- Co1 Nb2 Pd3 in No. 5: r2SCAN meta-GGA V/N 15 A^3/atom
- Se2 Zr1 in No. 11: r2SCAN meta-GGA V/N 24 A^3/atom
- MnP-type PtGe in Pnma, -0.75% biaxial strain in the (100) plane: r2SCAN meta-GGA V/N 16 A^3/atom; vs measured: unstrained PtGe (Pnma): volume 16.08 Å³/atom (diffraction)
- zinc-blende ZnS in F-43m, +0.8% biaxial strain in the (110) plane: PET-MAD-S 1.6 (machine-learned potential) V/N 20 A^3/atom; vs measured: unstrained ZnS (F-43m): volume 19.78 Å³/atom (diffraction)
- Hg2 Pb4 Se5 Te1 in No. 164: BEEF-vdW V/N 30 A^3/atom
- Ge1 Si1 W1 in No. 107: TPSS V/N 14 A^3/atom
- BaCaBiH in P-6m2: SCAN+rVV10 V/N 29 A^3/atom
- GeN in Pnnm: vdW-DF2 V/N 16 A^3/atom